Relaxed structures from a DFT study of Rh on Ga's site in GaP (F-43m)

They can include metastable forms and reference structures, such as a clean host or a free molecule. Learned potentials proposed many of the starting structures, and made any amorphous part.

A periodic cell (Ga26P27Rh), relaxed in DD-RSH-CAM:
54
Lattice="-8.178 0 8.178 0 8.178 8.178 -8.178 8.178 0" pbc="T T T"
Ga -2.699 0.039 2.698
Ga -2.691 5.379 2.694
Ga -8.176 5.519 2.697
Ga -8.131 10.849 2.729
Ga -5.354 8.125 2.818
P -4.086 4.074 4.088
P -6.793 6.793 4.124
P -9.529 9.539 4.106
Ga -2.806 8.135 5.364
Ga -5.485 0.043 5.483
Ga -5.475 5.386 5.48
Ga -10.91 5.461 5.453
Ga -8.168 8.168 5.462
Ga -10.896 10.912 5.459
Ga -5.463 10.923 5.464
P -6.837 4.005 6.834
P -9.529 6.801 6.823
P -4.119 6.797 6.795
P -12.248 9.539 6.827
P -6.82 9.549 6.822
P -9.54 12.286 6.82
Ga -2.727 10.852 8.125
Rh -8.173 0.246 8.183
Ga -8.174 5.415 8.174
Ga -13.67 5.519 8.193
Ga -2.69 5.521 8.167
Ga -10.891 8.166 8.185
Ga -5.46 8.169 8.17
Ga -13.63 10.848 8.219
Ga -8.179 10.921 8.182
P -9.414 15.139 9.421
P -9.511 4.002 9.512
P -6.822 6.801 9.53
P -9.538 9.547 9.539
P -4.103 9.542 9.528
P -12.252 12.294 9.537
P -6.82 12.289 9.546
P -12.228 6.789 9.56
P -14.903 9.359 9.637
Ga -5.452 5.461 10.908
Ga -8.183 8.168 10.892
Ga -10.897 10.92 10.897
Ga -5.458 10.913 10.895
P -9.559 6.793 12.23
P -6.826 9.543 12.249
P -9.543 12.299 12.247
P -12.267 9.585 12.272
P -14.999 12.297 12.288
P -12.27 15.017 12.27
Ga -8.229 10.857 13.619
Ga -8.193 5.52 13.669
P -9.625 9.386 14.897
P -12.29 12.299 15
P -15.117 15.139 15.12

A periodic cell (Ga26P27Rh, charge -1, atomic moments summing to 0.7 μB), relaxed in DD-RSH-CAM with forces of up to 0.10 eV/Å left:
54
Lattice="-8.178 0 8.178 0 8.178 8.178 -8.178 8.178 0" pbc="T T T"
P -4.08 4.073 4.085
P -6.799 6.798 4.09
P -9.522 9.536 4.075
Ga -8.166 8.167 5.443
Ga -10.9 10.882 5.449
Ga -5.457 5.426 5.463
P -6.815 4.048 6.821
P -9.533 6.806 6.817
P -4.079 6.798 6.802
P -12.276 9.537 6.828
P -6.805 9.538 6.811
P -9.544 12.259 6.805
Rh -8.179 0.158 8.167
Ga -8.172 5.426 8.175
Ga -10.908 8.167 8.182
Ga -5.435 8.167 8.168
Ga -13.649 10.873 8.231
Ga -8.172 10.909 8.175
Ga -10.854 13.665 8.185
P -9.38 15.05 9.408
P -9.526 4.041 9.527
P -12.262 6.798 9.55
P -6.81 6.807 9.534
P -9.538 9.539 9.54
P -4.068 9.535 9.526
P -12.253 12.288 9.533
P -6.801 12.259 9.548
P -14.952 9.447 9.59
Ga -10.826 16.347 10.832
Ga -10.881 5.423 10.882
Ga -13.596 8.184 10.933
Ga -8.179 8.166 10.906
Ga -16.297 10.875 10.886
Ga -10.905 10.916 10.906
Ga -5.444 10.883 10.901
Ga -13.614 13.637 10.912
Ga -8.181 13.655 10.872
P -9.545 6.797 12.262
P -6.825 9.538 12.274
P -12.261 9.552 12.266
P -14.991 12.288 12.274
P -9.538 12.291 12.255
P -12.261 15.039 12.264
Ga -10.924 8.186 13.596
Ga -13.618 10.917 13.624
Ga -8.226 10.887 13.635
Ga -10.913 13.636 13.62
Ga -5.518 8.174 13.694
Ga -16.343 13.661 13.663
P -9.583 9.479 14.925
P -12.273 12.289 14.999
P -15.128 15.05 15.128
Ga -10.882 10.874 16.295
Ga -13.665 13.663 16.345

A periodic cell (Ga26P27Rh, charge -2, atomic moments summing to 1.4 μB), relaxed in DD-RSH-CAM:
54
Lattice="-8.178 0 8.178 0 8.178 8.178 -8.178 8.178 0" pbc="T T T"
P -4.087 4.082 4.088
P -6.815 6.795 4.085
P -9.54 9.536 4.081
Ga -8.172 8.172 5.443
Ga -5.468 5.435 5.469
Ga -10.893 10.902 5.461
P -6.816 4.037 6.819
P -9.539 6.801 6.816
P -4.083 6.794 6.818
P -12.273 9.538 6.817
P -6.814 9.549 6.818
P -9.546 12.296 6.817
Rh -8.186 0.202 8.17
Ga -8.175 5.415 8.175
Ga -10.912 8.17 8.183
Ga -5.441 8.171 8.174
Ga -13.65 10.854 8.241
Ga -8.178 10.934 8.181
Ga -10.851 13.691 8.239
P -9.53 4.034 9.534
P -12.27 6.794 9.543
P -6.815 6.8 9.54
P -9.54 9.548 9.542
P -4.077 9.536 9.541
P -12.26 12.276 9.525
P -6.813 12.296 9.547
P -9.441 15.099 9.454
P -14.948 9.457 9.587
Ga -10.881 5.431 10.883
Ga -13.61 8.187 10.926
Ga -8.181 8.171 10.912
Ga -16.291 10.851 10.885
Ga -10.914 10.922 10.916
Ga -5.461 10.901 10.893
Ga -13.619 13.614 10.915
Ga -8.236 13.686 10.858
Ga -10.861 16.312 10.863
P -9.539 6.794 12.271
P -12.266 9.543 12.269
P -6.813 9.537 12.275
P -15.011 12.279 12.276
P -9.526 12.278 12.261
P -12.267 15.007 12.269
Ga -10.924 8.186 13.609
Ga -13.62 10.922 13.621
Ga -8.238 10.861 13.643
Ga -10.915 13.612 13.622
Ga -16.303 13.689 13.687
Ga -13.67 16.318 13.672
P -9.593 9.481 14.932
P -12.277 12.279 15.013
P -15.082 15.1 15.088
Ga -10.886 10.857 16.292
Ga -13.684 13.688 16.304

A periodic cell (Ga26P27Rh, charge -3, atomic moments summing to 0.7 μB), relaxed in DD-RSH-CAM:
54
Lattice="-8.178 0 8.178 0 8.178 8.178 -8.178 8.178 0" pbc="T T T"
P -4.083 4.085 4.084
P -6.813 6.8 4.058
P -9.534 9.54 4.055
Ga -8.17 8.171 5.42
Ga -5.456 5.462 5.458
Ga -10.9 10.88 5.453
P -6.808 4.067 6.81
P -9.538 6.812 6.811
P -4.052 6.801 6.813
P -12.299 9.541 6.822
P -6.804 9.535 6.808
P -9.548 12.273 6.805
Rh -8.164 0.089 8.17
Ga -8.175 5.428 8.176
Ga -10.928 8.173 8.181
Ga -5.415 8.171 8.17
Ga -8.173 10.921 8.174
Ga -10.839 13.67 8.243
Ga -13.676 10.874 8.257
P -9.417 15.056 9.428
P -9.538 4.06 9.541
P -12.299 6.805 9.536
P -6.807 6.814 9.538
P -15.022 9.487 9.517
P -9.542 9.541 9.544
P -4.047 9.538 9.534
P -12.26 12.274 9.525
P -6.804 12.276 9.547
Ga -8.241 13.667 10.846
Ga -10.831 16.284 10.836
Ga -10.891 5.464 10.885
Ga -13.67 8.239 10.868
Ga -8.179 8.172 10.927
Ga -16.274 10.871 10.862
Ga -10.924 10.915 10.928
Ga -5.449 10.881 10.894
Ga -13.61 13.616 10.912
P -9.538 6.802 12.294
P -12.259 9.509 12.265
P -6.815 9.541 12.293
P -14.993 12.272 12.262
P -9.521 12.269 12.265
P -12.265 15.017 12.27
Ga -13.598 10.909 13.603
Ga -10.911 13.609 13.613
Ga -10.86 8.242 13.668
Ga -8.252 10.87 13.673
Ga -16.291 13.658 13.676
Ga -13.701 16.289 13.699
P -9.498 9.482 15.02
P -12.259 12.269 15.003
P -15.104 15.039 15.095
Ga -10.85 10.866 16.27
Ga -13.683 13.663 16.285

A periodic cell (Ga26P27Rh, charge +1, atomic moments summing to 0.7 μB), relaxed in DD-RSH-CAM:
54
Lattice="-8.178 0 8.178 0 8.178 8.178 -8.178 8.178 0" pbc="T T T"
Ga -5.45 5.472 0.033
Ga -2.731 0.059 2.73
Ga -5.454 2.74 2.725
Ga -2.718 5.432 2.722
Ga -8.153 5.47 2.732
Ga -8.187 10.887 2.721
Ga -5.415 8.152 2.76
P -4.086 4.084 4.09
P -6.808 6.815 4.109
P -9.531 9.544 4.107
Ga -2.754 8.163 5.421
Ga -5.455 0.057 5.453
Ga -2.723 2.74 5.455
Ga -5.453 5.435 5.455
Ga -10.897 5.456 5.46
Ga -0.03 5.478 5.455
Ga -8.173 8.176 5.467
Ga -5.456 10.904 5.459
P -6.822 4.071 6.818
P -9.533 6.807 6.82
P -4.104 6.818 6.808
P -12.247 9.54 6.824
P -6.816 9.547 6.819
P -9.535 12.273 6.82
Ga -2.723 5.476 8.147
Rh -8.179 0.033 8.181
Ga -5.456 2.707 8.159
Ga -8.175 5.443 8.178
Ga -10.886 8.173 8.181
Ga -5.463 8.176 8.175
Ga -8.175 10.908 8.18
Ga -2.722 10.888 8.181
P -9.533 4.068 9.532
P -12.243 6.814 9.548
P -6.818 6.809 9.535
P -14.992 9.424 9.54
P -9.536 9.546 9.538
P -4.106 9.546 9.532
P -12.263 12.267 9.545
P -6.819 12.275 9.541
P -9.48 15.062 9.495
Ga -5.46 5.455 10.896
Ga -8.179 8.175 10.889
Ga -10.896 10.902 10.899
P -9.547 6.818 12.249
P -6.824 9.544 12.25
P -12.268 9.561 12.266
P -14.99 12.271 12.273
P -9.546 12.272 12.263
P -12.269 14.99 12.269
Ga -8.174 10.89 13.629
P -9.539 9.447 14.988
P -12.271 12.273 14.991
P -15.044 15.061 15.06

A periodic cell (Ga26P27Rh, charge -4), relaxed in DD-RSH-CAM:
54
Lattice="-8.178 0 8.178 0 8.178 8.178 -8.178 8.178 0" pbc="T T T"
P -4.089 4.099 4.087
P -6.819 6.818 4.058
P -9.547 9.543 4.075
Ga -8.174 8.175 5.431
Ga -5.468 5.473 5.466
Ga -10.891 10.913 5.469
P -6.81 4.05 6.811
P -9.542 6.804 6.813
P -4.058 6.816 6.82
P -12.286 9.544 6.811
P -6.805 9.552 6.806
P -9.536 12.311 6.821
Rh -8.176 0.006 8.178
Ga -8.175 5.415 8.175
Ga -10.924 8.178 8.18
Ga -5.431 8.177 8.175
Ga -8.178 10.932 8.179
Ga -13.683 10.842 8.273
Ga -10.847 13.692 8.272
P -9.541 4.053 9.543
P -12.297 6.818 9.536
P -6.814 6.806 9.541
P -15.081 9.448 9.461
P -4.07 9.543 9.546
P -12.274 12.267 9.525
P -6.82 12.313 9.535
P -9.47 15.091 9.478
P -9.549 9.553 9.551
Ga -13.69 8.276 10.845
Ga -8.27 13.694 10.848
Ga -10.888 5.472 10.887
Ga -8.18 8.179 10.925
Ga -16.267 10.843 10.859
Ga -10.935 10.924 10.939
Ga -5.469 10.912 10.886
Ga -13.622 13.596 10.91
Ga -10.869 16.283 10.872
P -9.535 6.818 12.297
P -12.264 9.51 12.269
P -6.809 9.544 12.286
P -15.007 12.268 12.26
P -9.519 12.263 12.274
P -12.266 14.971 12.264
Ga -13.595 10.921 13.598
Ga -10.91 13.59 13.619
Ga -10.843 8.278 13.693
Ga -8.275 10.837 13.686
Ga -16.266 13.692 13.688
Ga -13.66 16.282 13.658
P -12.259 12.265 15.012
P -9.45 9.442 15.086
P -15.058 15.092 15.057
Ga -10.851 10.841 16.262
Ga -13.689 13.693 16.263

A periodic cell (Ga26P27Rh, atomic moments summing to 1.4 μB), relaxed in DD-RSH-CAM:
54
Lattice="-8.178 0 8.178 0 8.178 8.178 -8.178 8.178 0" pbc="T T T"
Ga -5.458 5.451 0.016
Rh -8.169 8.164 0.007
Ga -2.684 0.015 2.684
Ga -5.443 2.71 2.732
Ga -8.16 5.445 2.722
P -4.089 4.086 4.089
P -6.809 6.819 4.081
P -9.527 9.543 4.078
Ga -2.735 2.71 5.443
Ga -5.449 5.461 5.45
Ga -8.174 8.176 5.447
Ga -5.496 0.024 5.492
Ga -8.195 2.732 5.471
Ga -0.02 5.448 5.453
Ga -10.906 5.459 5.452
P -6.813 4.096 6.812
P -9.54 6.819 6.816
P -4.08 6.821 6.808
P -12.279 9.545 6.832
P -6.809 9.539 6.81
P -9.546 12.242 6.807
Ga -10.882 2.727 8.163
Ga -5.472 2.733 8.191
Ga -2.717 5.449 8.155
Ga -8.179 5.453 8.179
Ga -10.909 8.177 8.182
Ga -5.446 8.176 8.175
Ga -8.177 10.894 8.178
P -9.545 4.095 9.545
P -12.278 6.824 9.548
P -6.815 6.819 9.541
P -15.022 9.515 9.522
P -9.546 9.54 9.546
P -4.074 9.543 9.526
P -6.806 12.244 9.547
P -12.264 12.275 9.543
P -9.465 14.978 9.47
Ga -8.167 2.736 10.891
Ga -10.909 5.463 10.905
Ga -5.449 5.462 10.905
Ga -13.642 8.208 10.898
Ga -8.181 8.178 10.908
Ga -10.908 10.906 10.91
P -9.548 6.822 12.274
P -12.263 9.541 12.269
P -6.831 9.549 12.278
P -14.987 12.276 12.27
P -9.543 12.275 12.267
P -12.267 15.018 12.271
Ga -10.889 8.208 13.644
Ga -13.622 10.905 13.625
P -9.504 9.505 15.023
P -12.266 12.273 14.994
P -15.068 14.98 15.06

A periodic cell (Ga26P27Rh, charge -2), relaxed in DD-RSH-CAM:
54
Lattice="-8.178 0 8.178 0 8.178 8.178 -8.178 8.178 0" pbc="T T T"
P -4.089 4.082 4.087
P -6.809 6.803 4.07
P -9.526 9.54 4.058
Ga -8.171 8.172 5.431
Ga -10.917 10.865 5.443
Ga -5.455 5.459 5.463
Ga -8.164 13.632 5.479
P -6.816 4.081 6.82
P -9.547 6.826 6.818
P -4.054 6.805 6.811
P -12.313 9.544 6.83
P -6.802 9.534 6.808
P -9.554 12.235 6.797
Rh -8.171 0.073 8.184
Ga -8.179 5.45 8.18
Ga -10.937 8.178 8.186
Ga -5.418 8.172 8.169
Ga -8.177 10.899 8.177
Ga -10.846 13.644 8.2
Ga -5.51 13.649 8.152
Ga -13.673 10.9 8.253
P -9.361 14.995 9.395
P -9.541 4.077 9.538
P -12.302 6.812 9.546
P -6.809 6.828 9.542
P -15.018 9.513 9.55
P -9.554 9.538 9.55
P -4.042 9.541 9.522
P -12.259 12.294 9.539
P -6.799 12.237 9.554
Ga -10.798 16.314 10.805
Ga -10.903 5.461 10.89
Ga -13.666 8.235 10.887
Ga -8.185 8.177 10.926
Ga -16.292 10.909 10.881
Ga -10.925 10.917 10.925
Ga -5.438 10.864 10.906
Ga -13.612 13.644 10.918
Ga -8.195 13.631 10.87
P -9.55 6.808 12.286
P -12.263 9.523 12.269
P -6.827 9.541 12.3
P -14.982 12.289 12.273
P -9.546 12.292 12.266
P -12.265 15.055 12.269
Ga -13.604 10.911 13.614
Ga -10.924 13.64 13.621
Ga -10.87 8.237 13.656
Ga -8.243 10.909 13.657
Ga -13.737 16.311 13.73
P -9.504 9.504 14.992
P -12.273 12.289 15.002
P -15.177 14.992 15.136
Ga -10.855 10.891 16.276

A periodic cell (Ga26P27Rh, charge -1, atomic moments summing to 2.1 μB), relaxed in DD-RSH-CAM:
54
Lattice="-8.178 0 8.178 0 8.178 8.178 -8.178 8.178 0" pbc="T T T"
P -4.085 4.092 4.086
P -6.809 6.818 4.075
P -9.536 9.545 4.078
Ga -8.174 8.178 5.44
Ga -5.45 5.463 5.451
Ga -10.894 10.907 5.451
P -6.805 4.082 6.806
P -9.536 6.811 6.812
P -4.074 6.818 6.811
P -12.268 9.546 6.81
P -6.807 9.542 6.81
P -9.535 12.278 6.813
Ga -8.172 5.439 8.174
Ga -10.908 8.179 8.174
Ga -5.439 8.179 8.176
Ga -13.647 10.886 8.196
Ga -8.173 10.912 8.175
Ga -10.89 13.644 8.195
Rh -8.167 16.317 8.178
P -9.54 4.08 9.542
P -12.272 6.819 9.541
P -6.81 6.811 9.539
P -15.017 9.51 9.506
P -9.538 9.542 9.541
P -4.075 9.546 9.538
P -12.266 12.26 9.531
P -6.81 12.28 9.539
P -9.527 15.002 9.529
Ga -10.896 5.462 10.898
Ga -13.645 8.213 10.883
Ga -8.172 8.179 10.911
Ga -16.326 10.883 10.876
Ga -10.907 10.908 10.911
Ga -5.452 10.906 10.895
Ga -13.623 13.619 10.903
Ga -8.197 13.644 10.892
Ga -10.887 16.342 10.888
P -9.538 6.819 12.276
P -12.26 9.531 12.265
P -6.808 9.547 12.273
P -14.996 12.259 12.259
P -9.527 12.259 12.27
P -12.26 14.992 12.264
Ga -13.615 10.907 13.618
Ga -16.33 13.643 13.636
Ga -10.9 13.617 13.625
Ga -13.635 16.342 13.637
Ga -10.879 8.214 13.65
Ga -8.199 10.883 13.652
P -9.498 9.504 15.025
P -12.255 12.258 15
P -14.995 15.001 14.997
Ga -10.872 10.88 16.326
Ga -13.634 13.643 16.332

A periodic cell (Ga26P27Rh, charge -1, atomic moments summing to 2 μB), relaxed in HSE06:
54
Lattice="-8.178 0 8.178 0 8.178 8.178 -8.178 8.178 0" pbc="T T T"
Ga -5.449 2.733 2.721
P -4.082 4.097 4.085
P -6.812 6.817 4.077
P -9.539 9.54 4.083
Ga -2.719 2.732 5.449
Ga -8.173 8.179 5.443
Ga -5.452 5.46 5.45
P -6.811 4.085 6.813
P -9.535 6.815 6.812
P -4.076 6.815 6.812
P -12.263 9.54 6.809
P -6.81 9.541 6.813
P -9.535 12.276 6.812
Ga -8.174 5.449 8.176
Ga -10.904 8.178 8.175
Ga -5.441 8.178 8.174
Ga -13.643 10.884 8.191
Ga -8.173 10.913 8.174
Ga -10.89 13.641 8.195
Rh -8.17 16.328 8.177
P -9.535 4.083 9.539
P -12.27 6.817 9.535
P -6.809 6.815 9.539
P -15.016 9.512 9.509
P -9.533 9.541 9.537
P -4.083 9.54 9.542
P -12.269 12.258 9.535
P -6.81 12.276 9.537
P -9.522 15.003 9.526
Ga -10.895 5.463 10.895
Ga -13.641 8.209 10.884
Ga -8.173 8.178 10.908
Ga -16.333 10.884 10.882
Ga -10.903 10.905 10.907
Ga -13.624 13.624 10.901
Ga -8.195 13.639 10.892
Ga -10.888 16.341 10.889
P -9.533 6.815 12.274
P -12.26 9.537 12.267
P -6.806 9.54 12.266
P -14.99 12.259 12.256
P -9.533 12.258 12.273
P -12.26 14.99 12.264
Ga -10.879 8.209 13.647
Ga -13.619 10.906 13.622
Ga -8.192 10.882 13.647
Ga -16.328 13.641 13.636
Ga -10.899 13.623 13.627
Ga -13.635 16.341 13.637
P -9.503 9.51 15.023
P -12.252 12.257 14.993
P -14.999 15.004 15.003
Ga -10.879 10.882 16.335
Ga -13.634 13.64 16.331
